Calculated properties

HSE06 predicts that the (0001) surface of Fe3Ir (R-3m) (4.3 Å film) (remark: doubtful: it includes the strain energy of another functional's geometry) has an E_surf of 2.54 J/m².
HSE12s predicts that O substituting for F in Rb2ScAgF6 (I4/mmm) (1 in 18) has a calculated maximum bandgap in the neighbourhood of the Fermi energy of 3.271 eV, a calculated HOMO-LUMO gap of 1.906 eV, a M_tot per cell of 1 μ_B and a maximum local spin moment of 0.518 μ_B.
HISS gives a C_N center in MgCa3N (Pm-3m, no. 221) (substitution level 1/7) a mean density of states in a window of roughly ±0.4 eV centred on EF of 0.498 states/eV per atom.
OFR2 predicts that Fe3Si (Fm-3m) has a mean density of states in a window of roughly ±0.4 eV centred on EF of 0.816 states/eV per atom, a DOS spin polarization near EF of 8.62 % and a maximum local spin moment of 2.498 μ_B. Measurements on it find an ordered moment of 1.35 μB (DO3 ordered, for Fe, polarized neutron diffraction).
r²SCAN predicts that Ag substituting for Y in YB4 (P4/mbm) (1 in 8) has a substitution energy of 4.88 eV.
PBEsol+DMFT predicts that a neutral Ca-on-Rh antisite in CaRh3O4 (Pm-3n) (32-atom cell) has a largest long-lived d-shell local moment in the paramagnetic state of 0.264 μ_B and a max. instantaneous d moment of 1.241 μ_B.
MS-B86bl predicts that a (110)-oriented surface of IrV2Ti (F-43m, no. 216) (8.5 Å thin film) has a mean density of states in a window of roughly ±0.2 eV centred on EF of 1.167 states/eV per atom.
MACE-MPA-0 (machine-learned potential) gives a (110)-oriented surface of FeWV2 (Fm-3m, no. 225) (8.3 Å thin film) an E_surf of 2.72 J/m².
r²SCAN gives an Au_Pd center in AgPdLa2Sb4 (P-4m2, no. 115) (substitution level 1/4) a unit-cell edge length a of 4.438 angstrom, a c-axis length of 10.68 angstrom, a ⟨dNN⟩ (dopant site, 4-fold coordination) of 2.856 angstrom and a relative change in volume per atom of 0.315 %.
r²SCAN gives a neutral Vac_Pt center (next to 12 Pt) in Pt7Ge (Fm-3m, no. 225) (32-atom simulation cell) a mean outward NN displacement Δr around the defect of -0.064 angstrom and a largest displacement of a host atom of 0.064 angstrom.
r²SCAN gives Ga4AlP4As (I-4) a unit-cell edge length a of 8.693 angstrom and a c-axis length of 5.497 angstrom.
PBEsol gives the (11-20) surface of Hf2ZrSiC4 (P3m1) (7.0 Å film) an E_surf of 1.82 J/m².
r2SCAN+D3(BJ) gives P substituting for S (next to 4 Cd) in Cd3HgS4 (P-4m2) (1 in 16) a substitution energy of 2.67 eV.
r²SCAN gives Sn substituting for In in D019 Ti3In (P63/mmc) (1 in 6) a substitution energy of -0.64 eV.
HSE06 gives a Li_Hg center (site 2 of 2) in ordered Cd0.5Hg0.5Te (P3m1, no. 156) (substitution level 1/8) a calculated maximum bandgap in the neighbourhood of the Fermi energy of 0.837 eV and a calculated HOMO-LUMO gap of 0.000 eV.
r2SCAN+rVV10 gives a neutral Pt vacancy in Fe2Co2PtNi3 (Pmm2) (32-atom cell, from the pure elements) (remark: doubtful: it includes the strain energy of another functional's geometry) a formation energy of 2.67 eV.
HSE06 gives a film with its surfaces parallel to the (0001) planes of Al2YbGe2 (thickness ~14 Å, Cd replacing the outermost Al atoms) a calculated band gap of 0.00 eV.
HSE06 gives a neutral Vac_Sb center (5-fold site) in BiRh4Sr2Sb3 (C222, no. 21) (30-atom simulation cell) a mean density of states in a window of roughly ±0.4 eV centred on EF of 0.459 states/eV per atom.
r²SCAN predicts that the (110) surface of InGa2Sb3 (Cmc21) (8.6 Å film) has an ionization potential of 4.92 eV.
HISS gives a (11-20)-oriented surface of Sr2CN2F2 (P-3m1, no. 164) (8.0 Å thin film) an ionization potential of 5.17 eV.
PBEsol gives the (110) surface of TiIrCoSi (F-43m) (4.2 Å film) (remark: not the ground state) a mean density of states in a window of roughly ±0.2 eV centred on EF of 0.860 states/eV per atom and a maximum local spin moment of 0.000 μ_B.
PET-OMat-S (machine-learned potential) gives a Mn_V center in Al5V4 (I4/mmm, no. 139) (substitution level 1/12) a substitution energy of 0.23 eV.
r²SCAN gives the (010) surface of CaWO4 (P2/c) (5.8 Å film) an ionization potential of 7.87 eV.
r2SCAN+D3(BJ)-ATM predicts that a neutral Vac_Nb center (next to 14 Nb) in InNb5 (P4/mmm, no. 123) (indium-rich, 24 atoms/cell) has a formation energy of 4.17 eV.